Computed values

According to optB86b-vdW, Ba2OTe [No. 129] has an atomic volume of 31.5 Å^3/atom. Experimentally, Ba2OTe (P4/nmm) has a volume of 31.49 Å³/atom (200 K, diffraction).
According to PBEsol, Nb2Sn3Ge [No. 43] (under uniaxial strain of +1.2% in the [001] direction) has an atomic volume of 20.9 Å^3/atom.
At the Stillinger-Weber (force field) level, Hg3ZnSTeSe2 [No. 38] shows an atomic volume of 27.0 Å^3/atom.
At the PBEsol level, Sr6TeS4Se [No. 12] shows an atomic volume of 28.7 Å^3/atom.
According to r2SCAN, PbZrO3 [No. 38] (under uniaxial strain of +0.75% in the [001] direction) has an atomic volume of 14.7 Å^3/atom. Measurements on unstrained PbZrO3 (Amm2) find a volume of 14.36 Å³/atom (diffraction).
According to MACE-MPA-0 (machine-learned potential), SrCuMnGe2 [No. 119] (under uniaxial strain of +2% in the [001] direction) has an atomic volume of 19.7 Å^3/atom.
At the PET-OMat-S (machine-learned potential) level, Ga5PAs4 [No. 44] (+1.5% (001) biaxial strain) shows an atomic volume of 23.6 Å^3/atom.
At the LDA level, NpNi2Si2 [No. 139] shows an atomic volume of 14.0 Å^3/atom.
At the vdW-DF level, N3Cl [Cmc21] (at 2 GPa) shows an atomic volume of 16.4 Å^3/atom.
At the optB88-vdW level, AlN [No. 194] shows an atomic volume of 15.0 Å^3/atom. Experimentally, AlN (P63mc) has a volume of 10.43 Å³/atom (diffraction).
At the LDA level, SnSe [P63/mmc] shows an atomic volume of 25.7 Å^3/atom. In experiments on SnSe (Fm-3m), the volume is 27.27 Å³/atom (diffraction).
According to PET-OMat-S (machine-learned potential), ReTiSe4 [No. 65] has an atomic volume of 22.0 Å^3/atom.
At the PBEsol level, InGa3P3As [No. 160] shows an atomic volume of 22.0 Å^3/atom.
According to r2SCAN, Li2CaPbCl6 [No. 146] (under uniaxial strain of +3% in the [0001] direction) has an atomic volume of 24.3 Å^3/atom.
According to LDA, ZrScAg8 [No. 12] has an atomic volume of 16.9 Å^3/atom.
According to mBEEF, MgAlB4 [No. 191] has an atomic volume of 8.8 Å^3/atom.
At the PET-OMat-S (machine-learned potential) level, Na4MgSi2Se6 [C2] (-3% uniaxial strain along [100]) shows an atomic volume of 24.0 Å^3/atom.
According to rev-vdW-DF2, AlAsSe [P21/m] has an atomic volume of 26.4 Å^3/atom.
According to SevenNet-l3i5 (machine-learned potential), Pt2PdCo3 [P3m1] has an atomic volume of 13.7 Å^3/atom.
According to PET-OMat-S (machine-learned potential), BaSi2 [No. 212] has an atomic volume of 25.9 Å^3/atom. Experimentally, BaSi2 (P-3m1) has a volume of 25.20 Å³/atom (diffraction).
According to GFN1-xTB (tight binding), corundum-type Ti2O3 [R-3c] (+1.5% uniaxial strain along [1-100]) has an atomic volume of 9.5 Å^3/atom. In the lab, unstrained Ti2O3 (R-3c) shows a volume of 10.44 Å³/atom (diffraction).
According to HSE06, MgZn3Cd6S2Te8 [No. 1] has an atomic volume of 30.9 Å^3/atom.
At the r2SCAN level, PtHg5 [No. 189] (remark: doubtful: it relaxed to a cell whose proportions differ from the given one's by over 8%) shows an atomic volume of 21.7 Å^3/atom.
According to PET-OMAD-S (machine-learned potential), Cd7HgS7Se [No. 160] (under uniaxial strain of +2% in the [0001] direction) has an atomic volume of 25.4 Å^3/atom.
According to r2SCAN, Hf9Co11 [No. 87] has an atomic volume of 14.7 Å^3/atom.
According to MS0, GaAlBSb3 [No. 8] has an atomic volume of 25.2 Å^3/atom.
At the GFN1-xTB (tight binding) level, laitakarite (Bi4Se3) (under uniaxial strain of +2.4% in the [0001] direction) shows an atomic volume of 27.6 Å^3/atom. Measurements on unstrained Bi4Se3 (R-3m) find a volume of 30.08 Å³/atom (diffraction).
At the PET-OMAD-S (machine-learned potential) level, Ag6Ge2O7 [No. 4] (under uniaxial strain of +2% in the [001] direction) shows an atomic volume of 14.3 Å^3/atom. As measured, unstrained Ag6Ge2O7 (P21) has a volume of 14.50 Å³/atom (diffraction).
According to HSE06+D3(BJ), C7H5Cl2NO2 [P-1] has an atomic volume of 11.6 Å^3/atom.
According to rev-vdW-DF2, W2TiS5Te [Cm] has an atomic volume of 19.9 Å^3/atom.
At the r2SCAN level, BaCd2P2 [No. 164] (-1.5% (11-20) biaxial strain) shows an atomic volume of 25.2 Å^3/atom.
According to LDA, Sr3Mg3In2Ga [No. 189] has an atomic volume of 27.6 Å^3/atom.